hybrid DFT (HSE06) predicts that rock salt lanthanum nitride has a calculated energy band gap of 0.82 eV.

MS0 predicts that GaAl2P3 (P3m1, no. 156) (at 4 GPa) has a calculated energy band gap of 2.04 eV.

vdW-DF-cx predicts that Y2Ti3MnAl4C2 (Fmmm, no. 69) (remark: not the ground state) has a calculated energy band gap of 0.00 eV.

HSE06+D3 predicts that alpha-PtO2 (P-3m1) has a calculated energy band gap of 3.07 eV. As measured, PtO2 (P-3m1) has a band gap of 1.8 eV (nanostructure, quoted from Jin et al.).

hybrid DFT (HSE06) predicts that SiPtO4 (I41md, no. 109) has a calculated energy band gap of 3.13 eV.

DFT-PBEsol predicts that ordered Ge0.4Si0.6 (Imm2, no. 44) has a calculated energy band gap of 0.29 eV.

LAK gives Mg8Ir2MnCu (P422, no. 89) (remark: not the ground state) a calculated energy band gap of 0.00 eV.

WC gives zinc-blende GaN (F-43m) a calculated energy band gap of 1.59 eV. In experiments on it, the band gap is 3.3 eV (cubic).

hybrid DFT (HSE06) predicts that zinc aluminum selenide (ZnAl2Se4) (P-42m, no. 111) (remark: doubtful: the differences between the cells may be largely numerical noise or rounding) has a calculated energy band gap of 3.05 eV. Experimentally, ZnAl2Se4 (I-4) has a band gap of 3.52 eV (13 K, optical energy gap).

hybrid DFT (HSE06) gives BaPdSi3 (I4mm, no. 107) a calculated energy band gap of 0.00 eV.

DFT-PBEsol predicts that Co3Al (I4/mmm, no. 139) has a calculated energy band gap of 0.00 eV.

hybrid DFT (HSE06) gives ordered Sc0.25Al0.75N (P3m1, no. 156) a calculated energy band gap of 4.22 eV.